Calculated properties

## ordered GaP<sub>0.5</sub>Sb<sub>0.5</sub> (space group R-3m, #166)
RPBE+D3 results
remark: doubtful: it includes the strain energy of another functional's geometry
ΔE<sub>f</sub>: -0.04 eV/atom

## ordered ZnSe<sub>0.25</sub>Te<sub>0.375</sub>S<sub>0.375</sub> (space group Pm, #6)
Stillinger-Weber (force field) results
cell volume per atom: 23.9 Å3/atom

## TaNbO<sub>5</sub> (tantalum niobium oxide) (space group Pmc2<sub>1</sub>, #26), neutral vacant tantalum site (Va<sub>Ta</sub>), 28-atom supercell, elemental reference states
PBEsol results
defect formation energy: 18.59 eV

## Ge2 S5 Sc2, free-standing 2D crystal
revPBE results
EA: 4.93 eV

## ordered Ge<sub>0.5</sub>Si<sub>2.5</sub>N<sub>4</sub> (space group Pm, #6), oxygen-on-nitrogen substitution (O<sub>N</sub>) (site 1 of 8), dopant: O, 12.5%
PBE0@PBE results
calculated E<sub>LUMO</sub> − E<sub>HOMO</sub>: 2.064 eV
M<sub>tot</sub> per cell: 1 Bohr magnetons
largest atomic spin magnetic moment: 0.212 Bohr magnetons

## ordered GaAs<sub>0.5</sub>P<sub>0.5</sub> (space group Cm, #8), (010)-oriented surface, thickness t = 11.7 Å
rSCAN results
calculated band gap: 1.53 eV
measured: bulk GaAs0.5P0.5 (alloy, F-43m): band gap 2.0 eV (300 K)

## C2 Hf5 N3 (space group C2/m, #12), sulfur-on-carbon substitution (S<sub>C</sub>), 1 of 6 replaced
r2SCAN results
energy of substitution: 0.55 eV

## Ag<sub>2</sub>Li<sub>4</sub>BiSb (silver lithium bismuth antimonide) (space group P4/nmm, #129), neutral vacant silver site (Va<sub>Ag</sub>) (next to 8 Li and 4 Sb), supercell of 32 atoms
PBEsol results
remark: doubtful
average DOS within approximately ±0.4 eV of the Fermi level: 0.192 states/eV per atom

## La<sub>2</sub>Sb (lanthanum antimonide) (space group I4/mmm, #139), (100)-oriented surface, thickness t = 6.9 Å
PBE results
work function φ: 2.08 eV

## MgAuGa intermetallic (space group P-62m, #189)
r2SCAN results
average DOS within approximately ±0.4 eV of the Fermi level: 0.289 states/eV per atom

## C11b NbSi<sub>2</sub>, (100)-oriented surface, thickness t = 4.9 Å
PBEsol results
remark: doubtful: it includes the strain energy of another functional's geometry
specific surface energy: 2.54 J/m2

## GaAl<sub>5</sub>N<sub>6</sub> (gallium aluminum nitride) (space group P31m, #157), (10-10)-oriented surface, thickness t = 9.4 Å
PBE0@PBE results
EA: 2.40 eV

## ordered GaP<sub>0.5</sub>As<sub>0.25</sub>Sb<sub>0.25</sub> (space group P3m1, #156)
MACE-MPA-0 (machine-learned potential) results
single-crystal elastic constant C44: 31.06 GPa
Poisson's ratio (Hill): 0.281
empirically estimated Vickers hardness: 5.036 GPa

## ordered GaSe<sub>0.75</sub>S<sub>0.25</sub> (space group P3m1, #156), neutral sulfur on the selenium site (S<sub>Se</sub>) (site 4 of 6), supercell of 48 atoms
r2SCAN+D3(BJ) results
average outward relaxation of the first-neighbor shell around the defect: -0.048 Å
maximum change in position of a host atom: 0.049 Å

## C2 Si1 Ta1 (space group P3m1, #156), indium-on-tantalum substitution (In<sub>Ta</sub>) (site 2 of 4), dopant: In, 8.33%
r2SCAN results
average DOS within approximately ±0.4 eV of the Fermi level: 0.213 states/eV per atom

## Ge5 Si1 (space group Imm2, #44), (010)-oriented surface, 6.1 Å film with H-terminated surfaces
optB88-vdW results
E<sub>vac</sub> − E<sub>VBM</sub>: 4.89 eV

## ordered In<sub>0.25</sub>Ga<sub>0.75</sub>S, free-standing 2D crystal
LDA results
remark: doubtful
E<sub>vac</sub> − E<sub>VBM</sub>: 6.32 eV

## Cd2 S1 Se2 Zn1 (space group Cm, #8), neutral sulfur self-interstitial (S<sub>i</sub>), 30-atom supercell, elemental reference states
PBEsol+D3(BJ) results
remark: doubtful: it includes the strain energy of another functional's geometry
defect formation energy: 0.20 eV

## Hg1 Pb3 Se1 Te3 (space group Amm2, #38)
PET-OMat-S (machine-learned potential) results
cell volume per atom: 35.0 Å3/atom

## ordered Hf<sub>0.5</sub>Zr<sub>0.5</sub>SeTe (space group P3m1, #156), iodine-on-selenium substitution (I<sub>Se</sub>) (next to 3 Hf), 1 of 8 replaced
r2SCAN+D3(BJ) results
lattice parameter along the a axis: 3.880 Å
length of lattice vector c: 13.14 Å
mean dopant-site bond length (CN = 3): 2.973 Å
volume change per atom: 1.354 %

## TaMo intermetallic (space group Cmmm, #65), (010)-oriented surface, thickness t = 6.9 Å
PBEsol results
specific surface energy: 2.89 J/m2

## ScAlO<sub>3</sub> (scandium aluminum oxide) (space group R3c, #161), neutral vacant aluminum site (Va<sub>Al</sub>), supercell of 40 atoms
PBEsol results
calculated largest gap near E<sub>F</sub>: 4.405 eV
calculated E<sub>LUMO</sub> − E<sub>HOMO</sub>: 0.038 eV

## ordered Sn<sub>0.25</sub>Si<sub>0.75</sub> (space group P-3m1, #164), neutral vacant tin site (Va<sub>Sn</sub>), supercell of 32 atoms
PBEsol results
average outward relaxation of the first-neighbor shell around the defect: -0.764 Å
maximum change in position of a host atom: 2.528 Å

## half-Heusler TiNiSn (space group F-43m), (110) surface, 6.2 Å film
PBEsol results
average distance from each atom to its closest neighbor: 2.484 Å
film thickness (nucleus to nucleus): 4.441 Å
minimum atomic pair distance r<sub>min</sub>: 2.400 Å

## C2 In1 Sb1 Ti4 (space group P-6m2, #187)
optB88-vdW results
average DOS within approximately ±0.4 eV of the Fermi level: 0.538 states/eV per atom

## Ga<sub>2</sub>AlAs<sub>3</sub> (gallium aluminum arsenide) (space group Cc, #9)
PBEsol+D3 results
directionally averaged hole effective mass (harmonic mean): 0.164 m0

## ReRu3 (space group P63/mmc)
rev-vdW-DF2 results
average DOS within approximately ±0.4 eV of the Fermi level: 0.729 states/eV per atom

## Ba1 O6 Sb2 (space group P-31m, #162), neutral vacant antimony site (Va<sub>Sb</sub>), supercell of 27 atoms
HSE06@PBE results
calculated largest gap near E<sub>F</sub>: 1.891 eV
calculated E<sub>LUMO</sub> − E<sub>HOMO</sub>: 1.503 eV
M<sub>tot</sub> per cell: 5 Bohr magnetons
largest atomic spin magnetic moment: 0.415 Bohr magnetons

## TaS<sub>2</sub> (tantalum sulfide) (space group R-3m, #166), free-standing 2D crystal, thickness of 4 layers
PBE+D3(BJ) results
work function φ: 5.08 eV
measured: TaS2 (P63/mmc): work function 5.6 eV

## Hg4 S2 Se1 Te3 Zn2 (space group Pm, #6)
Stillinger-Weber (force field) results
cell volume per atom: 27.7 Å3/atom

## Au2 Ge1 K2 Se4, film with its surfaces parallel to the (010) planes, thickness t ≈ 10 Å (ordered-cell indices)
PBE results
EA: 3.64 eV

## Cd1 P2 S6 Sn1 (space group R-3, #148), free-standing 2D crystal, 1L
HSE06@PBE results
calculated band gap: 2.62 eV